Calculated properties

Crystal & Symmetry & Case & Functional & Computed minimum direct band gap [eV] & measured \\
\hline
stishovite (silicon dioxide) & P4₂/mnm & under +2.4% shear between [100] and [001] & HSE06@PBE & 7.833 & unstrained SiO2 (P42/mnm): optical gap 8.75 eV (single crystal, 290 K, optical absorption threshold) \\
calcite-type indium orthoborate & - & under biaxial strain of -1% in the (0001) plane & GGA-PBEsol & 3.375 & - \\
cubic K₃TeF & Pm3̄m & - & PBE+D3(BJ) & 2.520 & - \\
cubic K₂TaSbO₆ & Fm3̄m & - & HSE06 & 4.438 & - \\
2H-tungsten diselenide & - & under biaxial strain of +1.5% in the (0001) plane & GGA-PBE & 1.381 & unstrained WSe2 (2H, P63/mmc): smallest direct gap 1.78 eV (single crystal, 117 K, A exciton series limit, n = 2 to 5, thickness above 200 nm, exciton absorption series) \\
h-MgO & P63/mmc & +2.25% uniaxial strain along [0001], other dimensions held & LDA & 3.350 & unstrained MgO (Fm-3m): band gap 7.7 eV (direct, optical) \\
hexagonal indium(III) phosphide (InP) & P6₃mc & in the unit cell of InAs & HSE06 & 0.742 & InP (P63mc): band gap 1.42 eV (nanostructure, 300 K, photoluminescence) \\
gallium(II) sulfide (GaS) & - & two-dimensional structure & HSE06@PBE & 3.685 & - \\
cubic titania (TiO₂) & Fd3̄m & under biaxial strain of -1.5% in the (110) plane & GGA-PBE & 3.204 & unstrained TiO2 (anatase, I41/amd): smallest direct gap 3.5 eV \\
hexagonal ordered Si₀.₅Sn₀.₅ & P6₃mc & under biaxial strain of +0.5% in the (0001) plane & HSE06 & 0.615 & - \\
rhombohedral caesium dichloroiodide (CsICl₂) & R3̄m & - & PBE0@PBE & 4.392 & - \\
Al4Se3S & P3m1 & on the lattice of Ga4Se3S & PBEsol+D3 & 1.607 & - \\
HfO2 & P42/nmc & at 9 GPa & vdW-DF-cx & 4.765 & HfO2 (phase not stated) at ambient pressure: smallest direct gap 5.9 eV \\
gamma-Si3N4 & Fd-3m & -0.8% biaxial strain in the (110) plane & GFN1-xTB (tight binding) & 4.472 & unstrained Si3N4 (cubic spinel, Fd-3m): band gap 4.8 eV (powder, soft X-ray absorption and emission spectroscopy) \\
orthorhombic TlGaTi₂S₆ & Pmm2 & - & RPBE & 0.466 & - \\
BeF2 & P6222 & - & GW (G0W0@PBE) & 12.70 & - \\
rhombohedral Li₂TaNbO₆ & R3 & - & LDA & 3.426 & - \\
zinc-blende ZnO & - & - & HSE06@PBE & 2.351 & band gap 3.27 eV (zinc blende) \\
orthorhombic lead metastannate (PbSnO₃) & Cmcm & in the unit cell of PbGeO₃ & PBE+D3 & 2.553 & unstrained PbSnO3 (Fd-3m): band gap 2.8 eV (powder, UV-vis diffuse reflectance) \\
trigonal ordered GaSe₀.₇₅S₀.₂₅ & P3m1 & - & optB86b-vdW & 0.829 & - \\
orthorhombic SnSi₂O₆ & C222 & at 2 GPa & PW91 & 3.431 & - \\
orthorhombic W₃MoSe₄Te₄ & Pmm2 & -3% uniaxial deformation along [001], cell otherwise fixed & PBE+D3(BJ) & 0.829 & - \\
monoclinic ordered Hg₀.₅Zn₀.₅S & Cm & - & GLLB-SC & 1.351 & - \\
tetragonal ordered W₀.₅Mo₀.₅O₃ & P4mm & under biaxial strain of -2% in the (001) plane & HSE06@PBE & 1.789 & - \\
rhombohedral ordered Cd₀.₅Zn₀.₅Se & R3m & - & GGA-PBEsol & 0.617 & Cd0.5Zn0.5Se (alloy, F-43m): band gap 2.1 eV (experimental value quoted from Adachi's 2009 compilation) \\
orthorhombic ordered Sn₀.₂₅Si₀.₇₅O₂ & Immm & under biaxial strain of -1% in the (001) plane & HSE06@PBE & 5.505 & - \\
InAl4Sb5 & R3m & - & PBE0 & 2.188 & - \\
cubic lead hafnate & Pm3̄m & - & GGA-PBE & 2.470 & PbHfO3 (perovskite, Pbam): band gap 3.4 eV (optical measurement) \\
tetragonal ordered W₀.₇₅Mo₀.₂₅O₃ & P4 & biaxially strained by +1.5% in the (001) plane, cell otherwise fixed & GGA-PBE & 0.193 & - \\
ScInGa2O6 & R3 & -0.75% biaxial strain in the (0001) plane & RPBE & 2.901 & - \\
hexagonal InGaSSe & P6̄m2 & - & HSE06@PBE & 1.299 & - \\
tetragonal ScSiGeNbO₈ & I4̄m2 & - & GGA-PBE & 3.456 & - \\